Calculated properties

In₂S₂Se₂Zn (C2, #5) by PBEsol+U → calculated minimum direct band gap 1.183 eV
AuC₂K (P4₂/mmc, #131), +2.4% biaxial strain in the (001) plane, other dimensions held by HISS → calculated minimum direct band gap 3.464 eV
GaI₄NaRb₂ (P2/m, #10), at 2 GPa by HSE06 → calculated minimum direct band gap 3.720 eV
LiO (C2/m, #12), -3.6% uniaxial strain along [010], other dimensions held by HSE06 → calculated minimum direct band gap 5.059 eV [expt.: unstrained LiO (P63/mmc): optical gap 3.0 eV (powder, 295 K, UV/Vis diffuse reflectance)]
CdKNaS₂ (P2/c, #13) by HSE06 → calculated minimum direct band gap 2.717 eV
NaSTeY (R3m, #160), on the lattice of YInSTe by HSE06 → calculated minimum direct band gap 2.427 eV
B₂BiKO₆ (R3̄, #148), on the lattice of KB2SbO6 by HSE06 → calculated minimum direct band gap 4.064 eV
brownmillerite In₂O₅Sr₂, -0.8% uniaxial strain along [100] by HSE06 → calculated minimum direct band gap 2.346 eV
Ge₂Ru (C2/m, #12), -0.5% uniaxial strain along [100] by HSE06 (remark: doubtful) → calculated minimum direct band gap 0.551 eV
roquesite (CuInS₂) by r2SCAN0 → calculated minimum direct band gap 2.084 eV [expt.: band gap 1.54 eV (direct)]
Ni₃Si₃Ti₂Zr (P3m1, #156), on the lattice of ZrTi2Pt3Si3 by HSE06 → calculated minimum direct band gap 1.357 eV
zircon-type O₄VY, at 6 GPa by r2SCAN → calculated minimum direct band gap 3.344 eV [expt.: O4VY (zircon, I41/amd) at ambient pressure: band gap 3.8 eV (single crystal, optical absorption and reflectance)]
AlAsInSb (Pmm2, #25), at 2 GPa by PBEsol → calculated minimum direct band gap 0.316 eV
CuHgTe₃Tl (Cm, #8) by B3PW91 (remark: doubtful: the k-mesh, or the interpolation on it, may be too coarse) → calculated minimum direct band gap 0.196 eV
AuO₂Rh (P6₃/mmc, #194) by HSE06 → calculated minimum direct band gap 2.397 eV
MgSeTeZn (Cc, #9) by PBEsol → calculated minimum direct band gap 1.708 eV
InSiTe3 (P-31m), +2.4% biaxial strain in the (0001) plane by HSE03 → calculated minimum direct band gap 1.149 eV
ordered Ga₀.₂Al₀.₈P (I4̄, #82) by DD-RSH-CAM → calculated minimum direct band gap 2.843 eV
HP3-S₂Si, +1.5% uniaxial strain along [110] by HSE12s → calculated minimum direct band gap 4.455 eV
PbSe₂ (Pa3̄, #205), +2.4% biaxial strain in the (111) plane by GLLB-SC → calculated minimum direct band gap 1.158 eV
CaClO₂Sb (P2₁/m, #11), +1% biaxial strain in the (001) plane by HSE06 → calculated minimum direct band gap 4.885 eV
InP₂Rb₃ (Ibam, #72) by r2SCAN+D4+SOC → calculated minimum direct band gap 0.971 eV
Ag₂BaS₃SeSi (P1, #1) by optPBE-vdW → calculated minimum direct band gap 1.317 eV
ordered Sr₀.₅Ca₀.₅S (P4/mmm, #123), +3% biaxial strain in the (001) plane, other dimensions held by HSE06 → calculated minimum direct band gap 3.490 eV
BeO (P42/mnm), +3% biaxial strain in the (110) plane by HSE06 → calculated minimum direct band gap 8.574 eV [expt.: unstrained BeO (P63mc): band gap 10.6 eV]
MoN₆W₂ (C222, #21), at 1 GPa by HSE06 → calculated minimum direct band gap 1.599 eV
Sc3Al2N5 (R-3m), +3% biaxial strain in the (0001) plane, other dimensions held by LDA → calculated minimum direct band gap 1.588 eV
B₂GaN₂P (I4̄m2, #119), at 6 GPa by LDA → calculated minimum direct band gap 0.948 eV
AsCu₂PPt₂S₄ (Cm, #8), at 4 GPa by HISS+SOC → calculated minimum direct band gap 1.771 eV
MgPb₂SSe₂ (Imm2, #44), +1.5% uniaxial strain along [100] by GLLB-SC → calculated minimum direct band gap 1.969 eV
CdO₈Sc₄Zn (F4̄3m, #216), on the lattice of CdZnIn4O8 by CAM-B3LYP → calculated minimum direct band gap 7.573 eV
Be₂HgTe₆Zn₃ (P3m1, #156) by MS0 → calculated minimum direct band gap 0.802 eV